Computed values

Crystal	Space group	Case	Functional	Remark	Result	lab value
SrTl	Pm-3m	-	DFT (PBE)	doubtful	mean atomic volume 35.0 Å^3/atom	volume = 32.58 Å³/atom (diffraction)
HfNZr	Cmmm	-2.4% biaxial strain in the (100) plane	MACE-MPA-0 (machine-learned potential)	-	mean atomic volume 15.4 Å^3/atom	-
ζ′-Au5Sn	-	+2% uniaxial strain along [11-20]	MACE-MPA-0 (machine-learned potential)	-	mean atomic volume 19.0 Å^3/atom	unstrained Au5Sn (R32): volume = 17.88 Å³/atom (diffraction)
SbSe2Te2V	P2/m	-1% biaxial strain in the (100) plane	DFT (PBEsol)	-	calculated VBM–CBM gap 0.00 eV	-
Mn2Os5Si4	Pbam	-	DFT (PBE)	-	cell length a 8.272 Å; b-axis lattice constant 9.933 Å; cell parameter along the c axis 3.731 Å	-
P2SiZn	Ama2	-	r2SCAN meta-GGA	-	mean atomic volume 19.0 Å^3/atom	-
CoNi2Ru2Si10	R3m	at 12 GPa	SCAN	-	density of states within about 0.4 eV of the Fermi energy 0.287 states/eV per atom	-
MgZn2Se3	P3m1	-	PBEsol+D3	-	electron band mass 0.11 m₀	-
As2Cu3K3	R-3m	-1.5% biaxial strain in the (0001) plane	DFT-LDA	-	directionally averaged hole effective mass (harmonic mean) 0.519 m₀; E_strain 1.892 meV/atom; average in-plane stress (tensile positive) -0.934 GPa	-
S3W	P6/mmm	at 4 GPa	GFN1-xTB (tight binding)	-	density of states within about 0.4 eV of the Fermi energy 0.290 states/eV per atom	-
CMgNi3	Pm-3m	+0.8% uniaxial strain along [001]	DFT (PBE)	-	mean atomic volume 11.2 Å^3/atom	-
NbSSe	-	2D form	DFT-LDA	doubtful	WF 6.04 eV	-